When Bi2CuO4 (P4/ncc) is measured, the volume is 15.03 Å³/atom (290 K, diffraction).
Task: estimate the r²SCAN result for kusachiite (Bi₂CuO₄).
Answer: volume 15.1 Å³ per atom

Measurements on MgMoO4 (C2/m) find a volume of 13.23 Å³/atom (293 K, diffraction).
Q: What does r²SCAN give for wolframite-type MgMoO₄ in P2/c?
A: The volume is 10.9 Å³ per atom.

Experiment gives PaCl5 (C2/c) a volume of 30.38 Å³/atom (diffraction).
Q: What does optB86b-vdW give for PaCl5 in C2/c?
A: The volume is 29.8 Å³ per atom.

In the lab, Be3N2 (Ia-3) shows a volume of 6.75 Å³/atom (diffraction).
Q: What does r²SCAN give for Be3N2 in P63/mmc?
A: The volume is 6.8 Å³ per atom.

Experimentally, InBi (P4/nmm) has a volume of 29.88 Å³/atom (diffraction).
Q: What does r²SCAN give for the In-Bi compound InBi in P4/nmm?
A: The volume is 31.6 Å³ per atom.

Q: What does r²SCAN give for Be4SbO7 in F-43m?
A: The volume is 9.3 Å³ per atom.

Q: What does r²SCAN give for LaMg2Bi2 in P-3m1?
A: The volume is 30.9 Å³ per atom.

Q: What does r2SCAN+rVV10 give for InAsTe₃ in R3m?
A: The volume is 29.7 Å³ per atom.

Task: estimate the r²SCAN result for zirconium rhodium telluride (Zr₆RhTe₂) in P-62m.
Answer: volume 21.7 Å³ per atom

Task: estimate the HSE result for hafnium zirconium nitride (Hf₂ZrN₄) in Cmcm.
Answer: volume 11.9 Å³ per atom

Task: estimate the HSE result for CsLi₂(OH)₃ in P2₁/m.
Answer: volume 11.7 Å³ per atom

Q: What does r²SCAN give for the Gd-Pd-Zn compound GdPdZn in P-62m?
A: The volume is 19.9 Å³ per atom.